At the PBE+D3 level, CdZnO2 (P3m1) (remark: doubtful: it includes the strain energy of another functional's geometry) shows an enthalpy of formation of -1.19 eV atom⁻¹.
At the rVV10 level, GaP (P63/mmc) shows a bulk modulus of 40 GPa. In the lab, GaP (F-43m) shows a bulk modulus of 88.7 GPa.
At the LDA level, MgZnPt6O8 (Pm-3) shows an atomic volume of 11.3 Å³ per atom.
At the LDA level, ordered Ge<sub>0.25</sub>Si<sub>0.75</sub> (R3m) (biaxially strained by -1.5% in the (0001) plane) shows a theoretical E<sub>g</sub> (direct) of 1.456 eV.
According to MACE-MPA-0 (machine-learned potential), TaVSe5 (I4mm) (at 0.5 GPa) has an atomic volume of 36.9 Å³ per atom.
At the PBE level, ordered SrZr<sub>0.5</sub>Ti<sub>0.5</sub>O<sub>3</sub> (P4/mmm) shows a theoretical E<sub>g</sub> (direct) of 2.132 eV.
According to PBEsol, Sr<sub>3</sub>HfZr<sub>2</sub>O<sub>9</sub> (P4/mmm) (uniaxially strained by -1% along [001]) has an electron effective mass of 0.49 m₀.
At the PET-MAD-S 1.6 (machine-learned potential) level, PbSnC<sub>2</sub> (P3m1) shows an atomic volume of 17.3 Å³ per atom.
At the MACE-MPA-0 (machine-learned potential) level, Co<sub>3</sub>Ni<sub>3</sub>Cd<sub>2</sub>C<sub>2</sub> (Pmmm) shows an atomic volume of 11.4 Å³ per atom.
According to WC, Ni<sub>3</sub>Pd (Cmmm) (at 16 gigapascals) has a theoretical band gap E<sub>g</sub> of 0.00 eV.
At the BLYP level, CoNiB<sub>2</sub> (Amm2) (biaxially strained by -1.5% in the (001) plane) shows a theoretical band gap E<sub>g</sub> of 0.00 eV.
According to PBEsol, ordered Cd<sub>0.25</sub>Hg<sub>0.25</sub>Zn<sub>0.5</sub>S (P3m1) has a theoretical band gap E<sub>g</sub> of 0.59 eV.
At the PW91 level, famatinite-type Cu<sub>3</sub>AsSe<sub>4</sub> (uniaxially strained by -1.5% along [100]) shows a theoretical band gap E<sub>g</sub> of 0.00 eV. As measured, unstrained Cu3AsSe4 (I-42m) has a band gap of 0.88 eV (298 K).
At the PBE level, BiSbO<sub>2</sub>Te<sub>2</sub> (Cmmm) (at 3 gigapascals) shows a longest O–X distance (X = first-shell neighbor) of 2.280 angstrom and a volume change of -4.230 %.
At the PET-MAD-S 1.6 (machine-learned potential) level, Ta<sub>2</sub>O<sub>5</sub> (Pmm2) (uniaxially strained by -1.5% along [010]) shows an atomic volume of 12.3 Å³ per atom. Experimentally, unstrained Ta2O5 (Pmmm) has a volume of 12.73 Å³/atom (diffraction).
According to PBEsol, InAuTe (P6<sub>3</sub>/mmc) has a bulk modulus of 39 GPa.